Computed values

We ran DFT-r2SCAN on CsCl-type IrAl (+2.25% biaxial strain in the (110) plane) and found that its DOS within ~0.2 eV of EF is 0.301 states/eV per atom, its avg. Fermi velocity vF is 3.587 10⁵ m/s, its E(ε) − E(0) is 17.79 meV atom⁻¹ and its average in-plane normal stress (+ tensile, − compressive) is 8.903 GPa.
When Sn₃As₄ (No. 215) is calculated with DFT-PBEsol, the wavenumber of the lowest-lying optical phonon at the Brillouin zone centre (negative if imaginary) is 55.57 cm-1, the isotropic average of the lattice thermal conductivity tensor at 300 K is 5.538 W/(m·K) and the κl,avg (300 K, no isotope scattering) is 5.731 W/(m·K).
When Ba₄PCl₅ (No. 71) is calculated with DFT-r2SCAN, the average volume per atom is 36 Å³/atom.
We ran r²SCAN+D3(BJ)-ATM on MgLiVO4 (Cmcm) and found that its average volume per atom is 11 Å³/atom. Measurements on it find a volume of 10.80 Å³/atom (293 K, diffraction).
When CdMg₂S₂Se (No. 160) (at 4 GPa) is calculated with HISS (remark: without LO-TO splitting), the ω_max(Γ) is 377 cm-1.
We ran DFT-PBEsol on Fe₂Pt₃Ni (No. 12) and found that its net magnetic moment μ is 1.3 μ_B/atom.
We ran DFT-r2SCAN on MgAu₂Se₄ (No. 88) and found that its calculated min. direct gap is 0.663 eV.
We ran DFT-PBEsol on KGaH₄ (No. 216) and found that its static εr is 7.
We ran DFT-PBEsol on TiTaMoIr (No. 216) and found that its elastic stiffness constant C44 is 102.3 GPa, its directionally averaged bare plasma frequency is 4.011 eV, its orientation-averaged ρλ product is 18.75 10⁻¹⁶ Ω m², its Poisson's ratio from the Hill-averaged bulk and shear moduli is 0.292, its longitudinal wave velocity of the polycrystalline aggregate is 5.470 km/s and its vt (polycrystal) is 2.966 km/s.
When TiW₂RuN₂ (No. 44) is calculated with r²SCAN+SOC, the average volume per atom is 12 Å³/atom.
We ran DFT-HSE06 on HfSnGe2O8 (Cm) and found that its calculated min. direct gap is 4.754 eV.
We ran DFT-HSE06 on K6Au4BrCl (I4/mmm) (remark: without LO-TO splitting) and found that its ω_max(Γ) is 143 cm-1.
When Pb2SSe (C2/m) (-3% biaxial strain in the (001) plane) is calculated with DFT-PBEsol (remark: without LO-TO splitting), the ω_max(Γ) is 220 cm-1.
We ran DFT-r2SCAN on Nb₃CoAl₃Si₂ (No. 189) and found that its E_f is -0.5 eV/atom.
We ran GW (G₀W₀@HSE06) on Mg2CuAlSe4 (I-42m) and found that its calculated energy band gap is 3.0 eV.
When ZrNbRu2 (Fm-3m) is calculated with DFT-HSE06, the DOS within ~0.2 eV of EF is 0.536 states/eV per atom and the avg. Fermi velocity vF is 4.619 10⁵ m/s.